First-principles data

DFT (PBEsol) run on CdY2PbO6 (R3, no. 146) finished: volume = 14.2 Å³ per atom
DFT (PBEsol) run on FeRhAl2 (P4/mmm) finished: density of states within about 0.2 eV of the Fermi level = 0.661 states/eV per atom, mean Fermi velocity = 3.258 10⁵ m/s, spin polarisation near the Fermi level = -52.99 %, shear modulus (Hill average) = 118.6 GPa, Young's modulus (Hill average) = 297.6 GPa, elastic constant C11 = 326.0 GPa
r2SCAN meta-GGA run on TiVAl2 (I4/mmm, no. 139) finished: formation energy = -0.37 eV per atom
r2SCAN+SOC run on CsAlS2 (C2/c, no. 15) finished: formation energy = -1.58 eV per atom
WC run on TaAl (P4/nmm, no. 129) finished: theoretical band gap = 0.00 eV [observed: TaAl (phase not stated): band gap 0 eV (metallic, no gap)]
DFT (PBEsol) run on CoCuAl2 (P4/mmm, no. 123), in the unit cell of TiCuAl2 finished: net magnetic moment = 0.11 μB per atom
DFT (PBEsol) run on Cs2PoI6 (I4/m, no. 87), ε_biax = +4.5% in the (001) plane finished: volume = 46.0 Å³ per atom [observed: unstrained Cs2PoI6 (Fm-3m): volume 45.52 Å³/atom (diffraction)]
HSE06+BSE run on KSbF6 (R-3, no. 148) finished: binding energy of the lowest direct exciton = 3.303 eV, energy of the lowest bright exciton = 5.038 eV, refractive index at 589 nm with excitons = 1.495
r2SCAN meta-GGA run on RbNa2P (R-3m) finished: mean electron effective mass = 0.15 electron masses
vdW-DF3-opt2 run on SrPd (R-3m, no. 166) finished: density of states within about 0.2 eV of the Fermi level = 0.818 states/eV per atom
r2SCAN-L run on Pt2CuAl (P4/mmm, no. 123) finished: volume = 14.0 Å³ per atom
r2SCAN+SOC run on BaLaIr2Ge2 (P4mm, no. 99) finished: formation energy = -0.72 eV per atom